In5Ga2AlSb8 in Amm2, Sn substituting for In (site 3 of 3), 10% Sn | DFT (r2SCAN) | lattice constant a 4.544 Å | cell parameter along the b axis 18.15 Å | cell parameter along the c axis 12.85 Å | average bond length at the dopant site (4 nearest neighbors) 2.866 Å | relative change in volume per atom 1.039 %
Sn2AuNi in P-3m1 | DFT-PBE | lattice constant a 4.179 Å | cell parameter along the c axis 5.349 Å | mass density 10.12 g/cc | average distance from each atom to its closest neighbor 2.667 Å | shortest interatomic distance d_min 2.665 Å; vs experimental value: a = 4.124, c = 5.292 Å (single crystal, X-ray diffraction)
ordered Bi2Se1.5Te1.5 in Pm | PBE+D3(BJ) | lattice constant a 11.81 Å | cell parameter along the b axis 4.230 Å | cell parameter along the c axis 12.22 Å
GaIn2P2As in P3m1, point defect Si_As (next to 3 Ga and 1 In), 16.7% Si doping | DFT-PBEsol | lattice constant a 4.077 Å | cell parameter along the c axis 20.34 Å | average bond length at the dopant site (4 nearest neighbors) 2.452 Å | relative change in volume per atom -0.359 %